DFT results

| crystal | symmetry | system | theory | remark | result | lab value |
|---|---|---|---|---|---|---|
| AlGaTe5 | I-4 | - | r2SCAN+D4 | - | mean electronic dielectric constant ε∞ 11.76; polarization-averaged long-wavelength refractive index 3.429 | - |
| alpha-Sn | - | (110) biaxial strain, ε = +0.5% | r2SCAN | - | mean density of states in a window of roughly ±0.2 eV centred on EF 0.033 states/eV per atom; total energy per atom referenced to zero strain 0.506 meV per atom; mean in-plane stress σ∥ (positive = tensile) 0.436 GPa | - |
| PdHf2 | I4/mcm | - | MACE-MPA-0 (machine-learned potential) | - | heat of formation -0.4 eV per atom | - |
| BaSrTa2N2O4 | I4mm | - | r2SCAN+rVV10 | - | cell volume per atom 14 Å³ per atom | - |
| InLuYF7 | Amm2 | - | HISS | - | computed Eg^dir 5.946 eV | - |
| Al4Rh3Ru | Pmmm | - | PBEsol | - | bulk modulus K 216 GPa | - |
| IrRh2Co | I-4m2 | - | LDA | doubtful: it includes the strain energy of another functional's geometry | heat of formation 0.1 eV per atom | - |
| SbO2F | Cc | - | DD-RSH-CAM | - | computed Eg^dir 4.113 eV | - |
| AlInBP3 | Cm | +1.2% uniaxial deformation along [010] | HSE06 | - | computed bandgap energy 1.3 eV | - |
| RhNb | P4/mmm | sheared by +3.6% between the [100] and [001] axes | r2SCAN | - | mean density of states in a window of roughly ±0.2 eV centred on EF 0.790 states/eV per atom; ⟨vF⟩ 6.259 10⁵ m/s; total energy per atom referenced to zero strain 6.700 meV per atom; shearing stress (τ) 3.806 GPa | - |
| hexagonal HfB2 | - | - | r2SCAN | - | unit cell dimension a 3.136 Å; c lattice constant 3.481 Å; mass per unit volume 11.21 g/cc; mean nearest-neighbor separation 2.044 Å; shortest center-to-vertex distance in the B coordination polyhedron 1.811 Å; first-shell B bond distance (max.) 1.811 Å | a = 3.139, c = 3.473 Å (AlB2 type), density 11.2 g/cm³ (AlB2 type, X-ray density) |
| AlGa2BSb4 | P-42m | - | PET-OMat-S (machine-learned potential) | - | bulk modulus K 55 GPa | - |
| IrRh | R-3m | - | r2SCAN | - | unit cell dimension a 2.700 Å; c lattice constant 13.26 Å; mass per unit volume 17.56 g/cc; mean nearest-neighbor separation 2.700 Å | - |
| SnSc2O2 | I4/mmm | - | r2SCAN+rVV10 | - | mean density of states in a window of roughly ±0.4 eV centred on EF 0.139 states/eV per atom | - |
| In4Se5S | Cm | -2.4% uniaxial deformation along [010] | rVV10 | - | total energy per atom referenced to zero strain 3.715 meV per atom; longitudinal stress in uniaxial tension (+) or compression (−) -1.905 GPa | - |
| AlB3N4 | P-4m2 | - | r2SCAN+D3(BJ) | - | cell volume per atom 7 Å³ per atom | - |
| CuK4TlO2S | P4/mmm | - | r2SCAN | - | cell volume per atom 27 Å³ per atom | - |
| Ga7N3Sb4 | R3 | - | PET-OMat-S (machine-learned potential) | without LO-TO splitting | highest phonon wavenumber at q = 0 (without LO–TO splitting) 474 1/cm | - |
| Bi2OS2 | P4/nmm | +3% biaxial strain in the (001) plane | HSE06+D3 | - | strain perpendicular to the (001) plane -2.284 % | - |
| YRbSTe | R3m | - | PBEsol | - | lowest Γ-point phonon frequency excluding acoustic modes (imaginary reported as negative) 69.51 1/cm; mean electronic dielectric constant ε∞ 6.260; polarization-averaged long-wavelength refractive index 2.502; extraordinary minus ordinary refractive index -0.440 | - |
| AlMgAsO | Pca21 | - | PBEsol | doubtful | mean electronic dielectric constant ε∞ 7.630; polarization-averaged long-wavelength refractive index 2.762 | - |
| TaO | R-3m | external pressure of 16 GPa | HSE06 | - | cell volume per atom 10 Å³ per atom | TaO (Fm-3m) at ambient pressure: volume 10.81 Å³/atom (diffraction) |
| In3Pd2Mg | P6/mmm | - | HSE06 | - | mean density of states in a window of roughly ±0.2 eV centred on EF 0.302 states/eV per atom; single-crystal elastic constant C11 63.78 GPa; single-crystal elastic constant C12 80.33 GPa; single-crystal elastic constant C13 75.97 GPa; single-crystal elastic constant C33 152.6 GPa; single-crystal elastic constant C44 46.05 GPa | - |
| In2AlP3 | P6322 | - | HSE06 | - | mean density of states in a window of roughly ±0.4 eV centred on EF 0.262 states/eV per atom; frequency of the highest optical mode at Γ in the computed cell 317.9 1/cm | - |